DFT (PBEsol) gives ordered Si0.5Ge0.5O2 (I-4, No. 82) (strained +3.6% in shear between [100] and [001]) a calculated E_g (direct) of 4.788 eV.
hybrid DFT (HSE06) gives CaTiPb2O6 (P4mm) (+1.5% biaxial strain in the (001) plane) a calculated E_g (direct) of 2.929 eV.
hybrid DFT (HSE06) gives GeZr3SnO10 (R3m, No. 160) (in the HfZr3SnO10 lattice) a calculated E_g (direct) of 3.817 eV.
evGW0@r2SCAN predicts that tetragonal AgGaS2 (biaxial ε_∥ = +0.8%, (100) plane) has a calculated E_g (direct) of 2.394 eV. Experimentally, unstrained AgGaS2 (I-42d) has a band gap of 2.73 eV (direct).
HSEsol predicts that Ca2Ni2O5 (P4/mmm) (+3.6% biaxial strain in the (110) plane, other dimensions held) (remark: doubtful) has a calculated E_g (direct) of 0.797 eV.
DD-RSH-CAM gives Cs2NiTeO6 (P-3m1) (at 8 GPa) a calculated E_g (direct) of 5.107 eV.
r2SCAN0 gives Cd2HgS3 (Cc, No. 9) a calculated E_g (direct) of 2.461 eV.
DFT (PBEsol) gives Lu3CuO6 (P-1, No. 2) a calculated E_g (direct) of 0.742 eV.
evGW0@r2SCAN gives AsSe2 (C2/m, No. 12) a calculated E_g (direct) of 1.615 eV.
hybrid DFT (HSE06) predicts that Li2ZnBr2I2 (P1, No. 1) has a calculated E_g (direct) of 4.546 eV and a directionally averaged hole effective mass (harmonic mean) of 1.232 mₑ.
WC gives SrNiO3 (P6_3mc, No. 186) (biaxial ε_∥ = -2.25%, (11-20) plane) a calculated E_g (direct) of 1.409 eV.
hybrid DFT (HSE06) predicts that AuAs3O6 (P2/m, No. 10) has a calculated E_g (direct) of 2.019 eV.
HSE06+D3(BJ) gives Zr2SnSSe5 (P3m1, No. 156) a calculated E_g (direct) of 1.724 eV.
DFT (r2SCAN) predicts that TiSi3O8 (P2/m, No. 10) has a calculated E_g (direct) of 1.585 eV.
r2SCAN+D4 predicts that C6H8P2O4S (P2_1/m, No. 11) has a calculated E_g (direct) of 1.654 eV.
hybrid DFT (HSE06) gives BePbN2 (I-42d) (on the lattice of BeGeN2) a calculated E_g (direct) of 1.670 eV, an arithmetic mean of the Voigt and Reuss shear moduli of 88.08 GPa, an aggregate Young's modulus Y (VRH) of 245.3 GPa, a C11 of 454.5 GPa, a C12 of 372.8 GPa and a C13 of 334.4 GPa.
DD-r2SCANH predicts that CH4N2Se (P2_12_12, No. 18) (2 GPa) has a calculated E_g (direct) of 5.132 eV.
hybrid DFT (HSE06) predicts that Pb5S2Se2Te (C2/m, No. 12) has a calculated E_g (direct) of 0.860 eV.
DFT (PBEsol) gives Ba2Lu2O5 (Ima2, No. 46) (+1.5% equibiaxial strain in (100), other strain components zero) a calculated E_g (direct) of 2.296 eV.
DD-RSH-CAM predicts that CsTaCl6 (C2/m) has a calculated E_g (direct) of 6.049 eV.
HSEsol gives SrTiO3 (I4/m, No. 87) a calculated E_g (direct) of 4.443 eV. Experiment gives SrTiO3 (cubic perovskite, Pm-3m) a smallest direct gap of 3.75 eV.
SCAN predicts that Sn2TiO4 (P4_2/mbc, No. 135) (biaxial ε_∥ = +4.5%, (001) plane) has a calculated E_g (direct) of 1.544 eV. Measurements on unstrained Sn2TiO4 (P42/mbc) find a band gap of 1.5 eV (powder, surface photovoltage spectroscopy).
MN15 predicts that Mo3Se4Te2 (P3m1, No. 156) (3 GPa) has a calculated E_g (direct) of 2.454 eV.
TASK predicts that beta-GaSe (P63/mmc) has a calculated E_g (direct) of 2.307 eV. In the lab, it shows a smallest direct gap of 1.97 eV (powder, diffuse reflectance).
DFT (r2SCAN) predicts that Ga2TaSbO8 (Cmmm, No. 65) (9 GPa) has a calculated E_g (direct) of 2.552 eV.
hybrid DFT (HSE06) predicts that CsNa2SbSe4 (I-42m, No. 121) (+0.8% uniaxial strain parallel to [100]) has a calculated E_g (direct) of 2.730 eV, a directionally averaged hole effective mass (harmonic mean) of 1.621 mₑ, a strain energy of 0.174 meV per atom and a uniaxial stress σ (positive in tension) of 0.211 GPa.
r2SCANh gives NaAu3HfTe4 (P-43m) (+3.6% biaxial strain in the (001) plane) a calculated E_g (direct) of 1.500 eV.
DD-RSH-CAM predicts that PtSCl2 (P-1, No. 2) (biaxial ε_∥ = +2.4%, (100) plane) has a calculated E_g (direct) of 3.580 eV.
DD-r2SCANH gives LiTaO3 (Pnma) (at 6 GPa) (remark: doubtful: the step to a band edge, which was taken from another method's bands, may not hold here) a calculated E_g (direct) of 5.212 eV. Experimentally, LiTaO3 (R3c) at ambient pressure has a smallest direct gap of 4.9 eV (298 K).
DFT-LDA predicts that SiN (Pnnm, No. 58) (8 GPa) has a calculated E_g (direct) of 1.986 eV.
hybrid DFT (HSE06) predicts that La4PdPtN4 (Cmmm, No. 65) has a calculated E_g (direct) of 0.424 eV.
hybrid DFT (HSE06) gives RbCl2 (I4/mmm) (-1.5% biaxial strain in the (110) plane) a calculated E_g (direct) of 4.188 eV, a directionally averaged hole effective mass (harmonic mean) of 1.509 mₑ, a strain energy of 1.143 meV per atom and an average in-plane stress (σ_xx + σ_yy)/2 (tensile > 0) of -0.324 GPa.